When HfCu (Cm) is calculated with DFT (PBEsol), the lattice parameter along the a axis is 6.419 angstrom, the lattice constant b is 8.126 angstrom, the cell length c is 5.159 angstrom, the density ρ is 12.28 g/cm^3, the nearest-neighbor distance averaged over all atoms is 2.596 angstrom and the conventional-cell β is 103.3 deg.
We ran DFT (PBEsol) on zirconium titanate (P2/c) ((010) in-plane biaxial strain of -1%) and found that its lattice parameter along the a axis is 5.422 angstrom, its lattice constant b is 5.560 angstrom, its cell length c is 5.703 angstrom, its density ρ is 4.436 g/cm^3, its nearest-neighbor distance averaged over all atoms is 1.946 angstrom and its minimum first-shell distance around Zr is 2.043 angstrom. Experiment gives unstrained ZrTiO4 (orthorhombic, Pbcn) a density of 5.15 g/cm³ (theoretical density from unit cell).
We ran DFT (PBEsol) on TiTa3Co8 (P-4m2) (-2% biaxial strain in the (001) plane) and found that its lattice parameter along the a axis is 4.584 angstrom, its cell length c is 6.740 angstrom, its density ρ is 12.45 g/cm^3, its nearest-neighbor distance averaged over all atoms is 2.422 angstrom, its minimum first-shell distance around Ti is 2.695 angstrom and its distance from Ti to its farthest first-shell neighbor is 2.822 angstrom.
When Cr₁₁MnP₆ (Imm2) is calculated with DFT (PBE), the lattice parameter along the a axis is 6.588 angstrom, the lattice constant b is 10.17 angstrom and the cell length c is 6.276 angstrom.
When LaCu2 (P6/mmm) (at 3 GPa) is calculated with DFT (PBEsol), the lattice parameter along the a axis is 4.241 angstrom, the cell length c is 3.655 angstrom, the density ρ is 7.756 g/cm^3, the nearest-neighbor distance averaged over all atoms is 2.651 angstrom, the minimum first-shell distance around Cu is 2.449 angstrom and the distance from Cu to its farthest first-shell neighbor is 2.449 angstrom. Experiment gives LaCu2 (P6/mmm) at ambient pressure a = 4.346, c = 3.807 Å (diffraction).
We ran DFT (PBEsol) on murashkoite (iron monophosphide) ((001) in-plane biaxial strain of +2%) (remark: not the ground state) and found that its lattice parameter along the a axis is 5.198 angstrom, its lattice constant b is 3.067 angstrom, its cell length c is 5.621 angstrom, its density ρ is 6.436 g/cm^3, its nearest-neighbor distance averaged over all atoms is 2.213 angstrom and its minimum first-shell distance around Fe is 2.213 angstrom. In the lab, FeP (orthorhombic MnP-type, Pnma) shows a = 5.197, b = 3.099, c = 5.794 Å (300 K, Pnma setting, diffraction, on the paper's own axes). In the lab, unstrained FeP (MnP type, Pnma) shows a density of 6.07 g/cm³ (298 K).
We ran DFT (PBEsol) on CaNi₂Ge₂ (I4/mmm) and found that its lattice parameter along the a axis is 4.029 angstrom, its cell length c is 9.919 angstrom, its density ρ is 6.243 g/cm^3 and its nearest-neighbor distance averaged over all atoms is 2.494 angstrom.
When Hf₃W₃Zr₂C₄ (P3m1) ((0001) in-plane biaxial strain of +3.6%) is calculated with DFT (PBEsol), the lattice parameter along the a axis is 3.256 angstrom, the cell length c is 19.91 angstrom, the density ρ is 11.97 g/cm^3, the nearest-neighbor distance averaged over all atoms is 2.368 angstrom, the minimum first-shell distance around Hf is 2.226 angstrom and the distance from Hf to its farthest first-shell neighbor is 2.260 angstrom.
We ran DFT (PBEsol) on InGaSTe (Pmn2₁) (-1.5% uniaxial strain parallel to [100]) and found that its lattice parameter along the a axis is 4.015 angstrom, its lattice constant b is 10.64 angstrom, its cell length c is 4.680 angstrom, its density ρ is 5.717 g/cm^3, its nearest-neighbor distance averaged over all atoms is 2.591 angstrom and its minimum first-shell distance around Te is 2.667 angstrom.
When InGaSe₂ (R3m) is calculated with r2SCAN+D3(BJ), the lattice parameter along the a axis is 3.880 angstrom, the cell length c is 24.75 angstrom, the density ρ is 5.287 g/cm^3, the nearest-neighbor distance averaged over all atoms is 2.554 angstrom, the minimum first-shell distance around Se is 2.496 angstrom and the distance from Se to its farthest first-shell neighbor is 2.612 angstrom.
When CaGeCl₄ (P4/nmm) is calculated with rev-vdW-DF2, the lattice parameter along the a axis is 5.109 angstrom, the cell length c is 11.03 angstrom, the density ρ is 2.936 g/cm^3 and the nearest-neighbor distance averaged over all atoms is 2.636 angstrom.
We ran DFT-LDA on a sheet of Pt3SSe5 and found that its lattice parameter along the a axis is 3.638 angstrom, its lattice constant b is 18.91 angstrom, its nearest-neighbor distance averaged over all atoms is 2.440 angstrom and its separation of the outermost nuclei along the surface normal is 2.694 angstrom.
We ran DFT-LDA on Nb2WMo (P2/m) (-1.2% biaxial strain in the (100) plane) and found that its lattice parameter along the a axis is 2.792 angstrom, its lattice constant b is 4.426 angstrom, its cell length c is 5.203 angstrom, its density ρ is 12.21 g/cm^3, its nearest-neighbor distance averaged over all atoms is 2.716 angstrom and its minimum first-shell distance around W is 2.722 angstrom.
We ran DFT (PBEsol) on molybdenum monoarsenide (I4₁md) ((001) in-plane biaxial strain of +0.5%) and found that its lattice parameter along the a axis is 3.343 angstrom, its cell length c is 11.44 angstrom, its density ρ is 8.880 g/cm^3, its nearest-neighbor distance averaged over all atoms is 2.542 angstrom, its minimum first-shell distance around Mo is 2.542 angstrom and its distance from Mo to its farthest first-shell neighbor is 2.550 angstrom.
When TiNb₃Al₂C₂ (P-3m1) ((0001) in-plane biaxial strain of -2%) is calculated with DFT (PBE), the lattice parameter along the a axis is 3.033 angstrom, the cell length c is 28.25 angstrom, the density ρ is 5.972 g/cm^3, the nearest-neighbor distance averaged over all atoms is 2.326 angstrom, the minimum first-shell distance around Ti is 2.096 angstrom and the distance from Ti to its farthest first-shell neighbor is 2.096 angstrom.
We ran PBE+D3(BJ) on NbW₃S₇Se (Cm) (-1% uniaxial strain parallel to [100]) and found that its lattice parameter along the a axis is 24.54 angstrom, its lattice constant b is 3.209 angstrom, its cell length c is 5.559 angstrom, its density ρ is 7.371 g/cm^3, its nearest-neighbor distance averaged over all atoms is 2.421 angstrom and its minimum first-shell distance around W is 2.403 angstrom.
We ran DFT (PBE) on Ga₂PAs (P3m1) and found that its lattice parameter along the a axis is 3.965 angstrom, its cell length c is 6.539 angstrom, its density ρ is 4.575 g/cm^3 and its nearest-neighbor distance averaged over all atoms is 2.416 angstrom.
We ran DFT (PBEsol) on CoPtPd2Si4 (Pm) (+3% uniaxial strain along [010]) and found that its lattice parameter along the a axis is 5.380 angstrom, its lattice constant b is 3.522 angstrom, its cell length c is 5.866 angstrom, its density ρ is 8.655 g/cm^3, its nearest-neighbor distance averaged over all atoms is 2.354 angstrom and its minimum first-shell distance around Si is 2.310 angstrom.
We ran DFT (PBEsol) on cubic niobium carbide (pressurized to 4.5 GPa) and found that its lattice parameter along the a axis is 4.427 angstrom, its density ρ is 8.031 g/cm^3, its nearest-neighbor distance averaged over all atoms is 2.214 angstrom, its minimum first-shell distance around Nb is 2.214 angstrom, its distance from Nb to its farthest first-shell neighbor is 2.214 angstrom and its dilatation ΔV/V is -1.354 %. Experimentally, NbC (face-centred cubic, Fm-3m) at ambient pressure has a density of 7.85 g/cm³ (theoretical density). Experimentally, NbC (fcc, Fm-3m) at ambient pressure has a = 4.458 Å.
When ThRu₂Ge₂ (I4/mmm) (+0.8% uniaxial strain parallel to [110]) is calculated with DFT (r2SCAN), the lattice parameter along the a axis is 4.301 angstrom, the cell length c is 9.893 angstrom, the density ρ is 10.52 g/cm^3, the nearest-neighbor distance averaged over all atoms is 2.614 angstrom, the minimum first-shell distance around Ge is 2.448 angstrom and the distance from Ge to its farthest first-shell neighbor is 2.609 angstrom.
We ran DFT (r2SCAN) on In₄AlPAs₄ (Cm) ((010) in-plane biaxial strain of -2%) and found that its lattice parameter along the a axis is 13.74 angstrom, its lattice constant b is 4.278 angstrom, its cell length c is 10.15 angstrom, its density ρ is 5.225 g/cm^3, its nearest-neighbor distance averaged over all atoms is 2.522 angstrom and its minimum first-shell distance around As is 2.428 angstrom.
When BiSbSeTe₂ (R3m) is calculated with PBE+D3(BJ), the lattice parameter along the a axis is 4.243 angstrom, the cell length c is 29.56 angstrom, the density ρ is 7.187 g/cm^3 and the nearest-neighbor distance averaged over all atoms is 3.017 angstrom.
When trigonal Te (P3121) is calculated with PBE+D3(BJ), the lattice parameter along the a axis is 4.302 angstrom, the cell length c is 5.951 angstrom and the density ρ is 6.663 g/cm^3. When it is measured, a = 4.457, c = 5.929 Å (selenium type, hexagonal) and the density is 6.24 g/cm³ (hexagonal-rhombohedral, metallic).
When W₂Se₃Te (Imm2) is calculated with PBE+D3(BJ), the lattice parameter along the a axis is 3.333 angstrom, the lattice constant b is 26.32 angstrom, the cell length c is 5.760 angstrom, the density ρ is 9.623 g/cm^3, the nearest-neighbor distance averaged over all atoms is 2.567 angstrom and the minimum first-shell distance around Se is 2.534 angstrom.